W2CoB2 (P4/mbm, tetragonal); SevenNet-0 (machine-learned potential); volume 10.5 Å³ per atom [experiment: W2CoB2 (Immm): volume 10.26 Å³/atom (diffraction)]
calcium cyanamide (P63/mmc, hexagonal); DFT-r2SCAN; theoretical band gap 3.97 eV